1. InTiTe2 (R-3m, no. 166): r²SCAN+rVV10 shear modulus of elasticity 26 GPa, elastic modulus 66 GPa
2. BaCuSi2O6 (I4/mmm, no. 139): r²SCAN+U shear modulus of elasticity 31 GPa, elastic modulus 84 GPa
3. MgZrO3 (R-3, no. 148): DFT-r2SCAN shear modulus of elasticity 77 GPa, elastic modulus 198 GPa
4. Na3GaSiO5 (Pna21, no. 33): DFT-r2SCAN shear modulus of elasticity 35 GPa, elastic modulus 89 GPa
5. MgMn4N5 (R-3m, no. 166): DFT-r2SCAN shear modulus of elasticity 137 GPa, elastic modulus 336 GPa
6. Ca3PbSe3S (Pm-3m, no. 221): r²SCAN+rVV10 shear modulus of elasticity 35 GPa, elastic modulus 86 GPa
7. ScHf6TiN10 (Cm): DFT-r2SCAN shear modulus of elasticity 115 GPa, elastic modulus 296 GPa
8. LaSn (Pnma, no. 62): DFT-r2SCAN shear modulus of elasticity 34 GPa, elastic modulus 86 GPa
9. W4GaB4 (Immm, no. 71): DFT-PBEsol shear modulus of elasticity 54 GPa, elastic modulus 153 GPa
10. FeCo2 (P4/mmm): DFT-r2SCAN shear modulus of elasticity 113 GPa, elastic modulus 286 GPa
11. KLa2Y2In2N3 (R-3m): DFT-r2SCAN shear modulus of elasticity 27 GPa, elastic modulus 71 GPa
12. Ru7RhGe12 (P21212, no. 18): DFT-r2SCAN shear modulus of elasticity 88 GPa, elastic modulus 228 GPa
13. κ-Ga2O3: DFT-r2SCAN shear modulus of elasticity 77 GPa, elastic modulus 205 GPa [observed: Ga2O3 (Pna21): Young's modulus = 256.1 GPa (film, (001) face, nanoindentation); Ga2O3 (β, C2/m): shear modulus = 88 GPa (Voigt average from measured single-crystal stiffnesses)]
14. VFeSn (F-43m, no. 216): DFT-r2SCAN shear modulus of elasticity 51 GPa, elastic modulus 129 GPa
15. RaAcS2 (I41/amd, no. 141): DFT-r2SCAN shear modulus of elasticity 30 GPa, elastic modulus 76 GPa
16. CdSnBi2 (I-42d, no. 122): r²SCAN+rVV10 shear modulus of elasticity 14 GPa, elastic modulus 36 GPa
17. MgBAsO5 (P21/c, no. 14): DFT-r2SCAN shear modulus of elasticity 118 GPa, elastic modulus 292 GPa
18. KCuU2V2O12 (Pc, no. 7): DFT-r2SCAN shear modulus of elasticity 15 GPa, elastic modulus 40 GPa
19. C15b HfNi5: DFT-r2SCAN shear modulus of elasticity 101 GPa, elastic modulus 260 GPa
20. LaLu(BO3)2 (Pmc21, no. 26): DFT-r2SCAN shear modulus of elasticity 57 GPa, elastic modulus 151 GPa
21. Ba2TiTaO6 (Fm-3m, no. 225): DFT-r2SCAN shear modulus of elasticity 105 GPa, elastic modulus 258 GPa
22. PbCd2S3 (Pmn21, no. 31): r²SCAN+rVV10 shear modulus of elasticity 11 GPa, elastic modulus 31 GPa
23. Sr3Ca3CuNi4O15 (R3, no. 146): DFT-r2SCAN shear modulus of elasticity 53 GPa, elastic modulus 138 GPa
24. CsSc4GeS4 (R-3m, no. 166): DFT-r2SCAN shear modulus of elasticity 44 GPa, elastic modulus 110 GPa
25. NaHf4Nb6Sn4C8 (P2/m, no. 10): DFT-r2SCAN shear modulus of elasticity 51 GPa, elastic modulus 130 GPa
26. MgPdTeO6 (Pnc2, no. 30): DFT-r2SCAN shear modulus of elasticity 100 GPa, elastic modulus 253 GPa
27. YTh5 (P-3m1, no. 164): DFT-r2SCAN shear modulus of elasticity 37 GPa, elastic modulus 89 GPa
28. TlCoFe2Te3 (P21/m, no. 11): DFT-r2SCAN shear modulus of elasticity 14 GPa, elastic modulus 36 GPa
29. Tl2WO6 (Pbcn, no. 60): DFT-r2SCAN shear modulus of elasticity 36 GPa, elastic modulus 95 GPa
30. Lu8Nb8O31 (P1, no. 1): DFT-r2SCAN shear modulus of elasticity 66 GPa, elastic modulus 175 GPa
31. Ag8Ru8O27 (P-4m2, no. 115): r²SCAN+U shear modulus of elasticity 81 GPa, elastic modulus 205 GPa
32. LiSiB6 (Cmce, no. 64): DFT-r2SCAN shear modulus of elasticity 150 GPa, elastic modulus 347 GPa